Calculated properties

With PET-MAD-S 1.6 (machine-learned potential), we obtain for BaP2RhRu (I-4m2) a bulk modulus B0 of 86 GPa.
With DFT-PBEsol, we obtain for a neutral C interstitial defect in CaY8 (I4/mmm) (27-atom cell) a density of states within about 0.4 eV of the Fermi energy of 1.509 states/eV per atom.
With DFT-HSE06, we obtain for a neutral P vacancy (site 3 of 4) in ordered AlP0.75As0.25 (Amm2) (32-atom cell) (remark: doubtful: a hybrid seldom loses a moment, so this one has probably kept a false state from its start) a theoretical width of the largest electronic gap close to EF of 1.403 eV, a theoretical energy separation between the highest filled and lowest empty states of 0.000 eV, a net magnetic moment of the simulation cell (spin only) of 0.000 μB and a max. atomic spin moment ms of 0.000 μB.
Calculations on a neutral Pd vacancy in IrPdTi6 (Pm-3) (32-atom cell) with DFT-HSE06 yield a density of states within about 0.4 eV of the Fermi energy of 0.949 states/eV per atom.
Calculations on substitutional Ge on the Ga site (site 1 of 4) in ordered In0.5Ga0.5P0.125Sb0.875 (Pm) (1 in 8) with DFT-r2SCAN yield an a of 6.265 Å, a b lattice parameter of 4.446 Å, a lattice parameter c of 17.75 Å, a mean distance between the dopant and its 4 nearest neighbours of 2.724 Å and a relative change in volume per atom of 0.958 %.
Calculations on Fr2I6Th (P-3m1) with DFT-HSE06 (remark: doubtful) yield a hole eff. mass (directional harmonic avg.) of 1.203 mₑ.
With DFT-PBEsol, we obtain for the (110) face of BaCd (Pm-3m) (11.7 Å film) a surface energy of 0.49 J/m2.
Calculations on AlScZr2 (P4/mmm) with DFT-PBEsol yield a density of states within about 0.4 eV of the Fermi energy of 0.945 states/eV per atom.
Calculations on Ba2CuPtZn6 (R-3m) with PET-OMat-S (machine-learned potential) (remark: without LO-TO splitting) yield a highest-frequency Γ mode without LO–TO splitting of 253 cm⁻¹.
Calculations on a neutral H interstitial in Sr3PbTe4 (Pmmm) (32-atom cell) with DFT-r2SCAN yield a theoretical width of the largest electronic gap close to EF of 0.907 eV and a theoretical energy separation between the highest filled and lowest empty states of 0.907 eV.
Measurements on CoF3Na (Pnma) find an ordered moment of 3.4 μB (for Co, 4.2 K). With DFT-HSE06, we obtain for orthorhombic perovskite CoF3Na (remark: not the ground state) a max. atomic spin moment ms of 2.744 μB.
With r2SCAN+SOC, we obtain for substitutional Al on the Si site in ordered FeGe0.5Si0.5 (P4/mmm) (1 in 8) a substitution energy E_sub of -0.46 eV.
With HISS, we obtain for a sheet of SnGeO3 (R-3) (2 layers) a theoretical band gap of 3.49 eV.
With DFT (LDA), we obtain for CuGa2Zr6 (P31m) a density of states within about 0.4 eV of the Fermi energy of 1.159 states/eV per atom.
With DFT (LDA), we obtain for the (100) face of NiRh (I41/amd) (5.4 Å film) a density of states within about 0.2 eV of the Fermi energy of 2.014 states/eV per atom, a spin polarization around the Fermi energy of 3.22 % and a max. atomic spin moment ms of 0.399 μB.
Calculations on the (001) face of Au2PdTi (Pmmn) (9.9 Å film) with rev-vdW-DF2 yield a density of states within about 0.2 eV of the Fermi energy of 0.872 states/eV per atom.
Calculations on a neutral O interstitial defect in Al8Fe4La (I4/mmm) (26-atom cell) with DFT-r2SCAN yield a maximum host-atom displacement Δr_max of 0.203 Å.
Calculations on the (11-20) surface of Ti3Pt2NiSi3 (P3m1) (8.1 Å film) with DFT-HSE06 yield an electron affinity of 3.82 eV.
With DFT-r2SCAN, we obtain for LaGa3 (C2/m) an a of 11.52 Å, a b lattice parameter of 4.280 Å, a lattice parameter c of 7.287 Å, a calculated density of 6.708 g/cm³, an average nearest-neighbor distance ⟨dNN⟩ of 2.687 Å and a conventional unit cell angle β of 106.4 °.
With AM05, we obtain for a neutral In antisite on the Au site in AuBaGeIn2 (I4mm) (25-atom cell) a density of states within about 0.4 eV of the Fermi energy of 0.337 states/eV per atom.
Calculations on a neutral Cu antisite on the Co site (site 2 of 2) in Co2Cu5Ni (Pmm2) (32-atom cell, from the pure elements) with DFT-r2SCAN yield a formation energy of 0.05 eV.
With DFT-PBEsol, we obtain for substitutional P on the C site (site 3 of 3) in C5Hf4Ti4 (R3m) (1 in 10) a density of states within about 0.4 eV of the Fermi energy of 0.453 states/eV per atom.
With PET-OMat-S (machine-learned potential), we obtain for the (100) face of Cu4Ni3 (C2/m) (4.1 Å film) a surface energy of 1.92 J/m2.
Calculations on a neutral Sn vacancy in Sb2SnSr2 (P4/mbm) (30-atom cell) with DFT-PBEsol yield a density of states within about 0.4 eV of the Fermi energy of 0.455 states/eV per atom.
Experiment gives undoped Cu2RbS4V (Ama2) a band gap of 1.45 eV (optical measurement). With M08-HX, we obtain for substitutional O on the S site (next to 2 Cu and 1 V) in Cu2RbS4V (Ama2) (1 in 16) a theoretical width of the largest electronic gap close to EF of 4.818 eV and a theoretical energy separation between the highest filled and lowest empty states of 4.818 eV.
With DFT-PBEsol, we obtain for Hg substituting for Ga in BaSr2Ga2Al3 (P63/mmc) (1 in 8) (remark: doubtful) a substitution energy E_sub of -0.05 eV.
With DFT-PBEsol, we obtain for the (110) surface of La5RuSe4 (I4/m) (13.4 Å film) a density of states within about 0.2 eV of the Fermi energy of 0.659 states/eV per atom.
Calculations on substitutional Bi on the Cu site in Cu2MgO3 (Pmmn) (25% Bi) with DFT-r2SCAN yield a density of states within about 0.4 eV of the Fermi energy of 0.346 states/eV per atom.
With MS0, we obtain for GeLi2RaSe3Te (Cm) (remark: doubtful: it includes the strain energy of another functional's geometry) an E_f of -1.15 eV/atom.
Calculations on Co3ScTi2 (P4/mmm) with DFT-r2SCAN yield an a of 3.024 Å and a lattice parameter c of 9.220 Å.
With HSE06+D3(BJ), we obtain for substitutional Cl on the O site in AgCNO (Cmcm) (8.33% Cl) (remark: doubtful) a net magnetic moment of the simulation cell (spin only) of 0.999 μB.
With DFT-r2SCAN, we obtain for the (110) surface of Mg5Rh4Pt (P4/mmm) (4.4 Å film) a theoretical band gap of 0.00 eV.